First-principles data

As measured, AgGaS2 (I-42d) has a band gap of 2.73 eV. At the TASK level, chalcopyrite silver gallium sulfide (space group I4̄2d) (geometry optimized with r2SCAN) shows a computed band gap of 2.44 eV.

In experiments on InSb (F-43m), the band gap is 0.17 eV (ZnS type, 298 K). According to PBE0, indium antimonide (at the r2SCAN+rVV10 geometry) has a computed band gap of 0.90 eV.

Experiment gives K3SmGa3B12S12I (P6322) an optical gap of 2.35 eV (diffuse reflectance). According to HSE06, corrected for spin-orbit coupling, K₃SmGa₃B₁₂S₁₂I (space group P6₃22) (remark: 4f levels left out) has a computed band gap of 3.41 eV.

At the revPBE level, spinel zinc gallate shows a computed band gap of 2.27 eV.

Experiment gives SrHfO3 (Pnma) a band gap of 6.1 eV (film, spectroscopic ellipsometry). At the HSE06+D3 level, strontium hafnate (space group Pnma) shows a computed band gap of 5.90 eV.

Experimentally, Li2CdGeS4 (Pmn21) has a band gap of 3.1 eV. According to RPBE, wurtz-stannite Li₂CdGeS₄ has a computed band gap of 2.27 eV.

Measurements on InBr (Cmcm) find a band gap of 2.13 eV (single crystal, 2 K, wavelength-modulated absorption). According to PBEsol, InBr (space group Cmcm) has a computed band gap of 0.62 eV.

According to DD-r2SCANH with spin-orbit coupling, cesium arsenide (space group P6₃cm) (at the r2SCAN+rVV10 geometry) has a computed band gap of 0.98 eV.